DFT results

TaFe4Zn in F-43m by DFT (r2SCAN) => lattice constant a 6.734 Å
Hf3TiAl8 in R3m by DFT (r2SCAN) => lattice constant a 5.225 Å, lattice constant c 25.59 Å
Sc4Pd2AuGa in R-3m by DFT (r2SCAN) => lattice constant a 4.703 Å, lattice constant c 23.22 Å
Cd2HgZnTe4 in P-42m, aluminum substituting for mercury (Al_{Hg}), 1 of 4 replaced by DFT (r2SCAN) => lattice constant a 6.454 Å, lattice constant c 6.444 Å, mean distance from the doped site to its 4 nearest neighbours 2.672 Å, change in volume per atom 0.100 %
ScZrCu10 in Pmmm by DFT (r2SCAN) => lattice constant a 4.056 Å, lattice constant b 4.831 Å, lattice constant c 8.354 Å
Tl2GeSe3 in P-1 by DFT (r2SCAN) => lattice constant a 7.004 Å, lattice constant b 7.076 Å, lattice constant c 8.824 Å [observed: a = 6.925, b = 6.934, c = 8.771 Å (X-ray diffraction, on the paper's own axes)]
RhNiCu6 in P4/mmm by DFT (r2SCAN) => lattice constant a 3.600 Å, lattice constant c 7.189 Å
chalcopyrite CuAlSe2, arsenic substituting for selenium (As_{Se}), 1 of 16 replaced by DFT (r2SCAN) => lattice constant a 5.580 Å, lattice constant c 11.12 Å, mean distance from the doped site to its 4 nearest neighbours 2.370 Å, change in volume per atom 0.100 %
Mg2PdAu8 in C2/m by DFT (r2SCAN) => lattice constant a 14.78 Å, lattice constant b 4.063 Å, lattice constant c 6.509 Å, density 15.28 g/cm³, mean distance to the nearest neighbour 2.833 Å, β of the conventional cell 105.8 °
Ta5Nb2N7 in P-6m2, W substituting for Nb, 16.7% W by DFT (r2SCAN) => lattice constant a 2.936 Å, lattice constant c 20.16 Å, mean distance from the doped site to its 6 nearest neighbours 2.200 Å, change in volume per atom -0.368 %
Pd3S in Cmcm, antimony substituting for palladium (Sb_{Pd}) (10-fold site), x_Sb = 8.33% by DFT (r2SCAN) => lattice constant a 7.314 Å, lattice constant b 5.441 Å, lattice constant c 6.628 Å, mean distance from the doped site to its 2 nearest neighbours 2.744 Å, change in volume per atom 4.349 %
Mg2HgZnS4 in P3m1 by DFT (r2SCAN) => lattice constant a 3.995 Å, lattice constant c 13.12 Å
Sr3CaO4 in Cmmm, barium substituting for calcium (Ba_{Ca}), 1 of 4 replaced by hybrid DFT (HSE06) => lattice constant a 7.239 Å, lattice constant b 10.24 Å, lattice constant c 3.616 Å, mean distance from the doped site to its 6 nearest neighbours 2.657 Å, change in volume per atom 2.803 %
CsRbS2 in Imm2, selenium substituting for sulfur (Se_{S}), x_Se = 4.17% by hybrid DFT (HSE06) => lattice constant a 5.136 Å, lattice constant b 7.212 Å, lattice constant c 8.879 Å, mean distance from the doped site to its nearest neighbour 2.251 Å, change in volume per atom 0.603 %
WB2 in R-3m by DFT (r2SCAN) => lattice constant a 3.008 Å, lattice constant c 20.96 Å, density 12.46 g/cm³, mean distance to the nearest neighbour 1.934 Å, shortest distance between two atoms 1.738 Å [observed: WB2 (hexagonal): density = 12.75 g/cm³]
HgZnSTe in P-4m2, Al substituting for Hg, 12.5% Al by DFT (r2SCAN) => lattice constant a 4.236 Å, lattice constant c 12.02 Å, mean distance from the doped site to its 4 nearest neighbours 2.461 Å, change in volume per atom -0.392 %
Ga3AlAs3Sb in R3m, selenium substituting for arsenic (Se_{As}) (site 2 of 3), 1 of 12 replaced by DFT (r2SCAN) => lattice constant a 4.122 Å, mean distance from the doped site to its 4 nearest neighbours 2.605 Å, change in volume per atom 1.225 %
Sb3AsS6 in Pmc2_1 by rVV10 => lattice constant a 3.851 Å, lattice constant b 11.06 Å, lattice constant c 11.64 Å, density 4.239 g/cm³, mean distance to the nearest neighbour 2.496 Å, mean spacing of the layers 5.820 Å
Zn3Al2Sn3N8 in Pm, Pb substituting for Sn (site 1 of 3), 1 in 6 by DFT (r2SCAN) => lattice constant a 5.772 Å, lattice constant b 3.341 Å, lattice constant c 10.85 Å, mean distance from the doped site to its 4 nearest neighbours 2.178 Å, change in volume per atom 1.120 %
CdAl4As4S in R3m, germanium substituting for aluminum (Ge_{Al}) (site 3 of 4), 1 of 16 replaced by DFT (r2SCAN) => lattice constant a 4.038 Å, lattice constant c 49.69 Å, mean distance from the doped site to its 4 nearest neighbours 2.523 Å, change in volume per atom 0.495 %
güggenite (MgCu2O3), phosphorus substituting for magnesium (P_{Mg}), x_P = 12.5% by DFT (r2SCAN) => lattice constant a 4.046 Å, lattice constant b 9.439 Å, lattice constant c 3.104 Å, mean distance from the doped site to its 6 nearest neighbours 1.745 Å, change in volume per atom -0.754 %
Ti2Pd9Al in P4/mmm, gallium substituting for aluminum (Ga_{Al}), 1 of 4 replaced by DFT (r2SCAN) => lattice constant a 3.890 Å, lattice constant c 11.64 Å, mean distance from the doped site to its 12 nearest neighbours 2.763 Å, change in volume per atom 0.111 %
SrYGa4 in I-4m2, La substituting for Sr, 1 in 5 by DFT (r2SCAN) => lattice constant a 4.265 Å, lattice constant c 14.96 Å, mean distance from the doped site to its 12 nearest neighbours 3.262 Å, change in volume per atom -0.390 %
Mg2YPd3 in P4/mmm, lanthanum substituting for yttrium (La_{Y}), 1 of 4 replaced by DFT (r2SCAN) => lattice constant a 3.300 Å, lattice constant c 9.870 Å, mean distance from the doped site to its 14 nearest neighbours 3.174 Å, change in volume per atom 1.287 %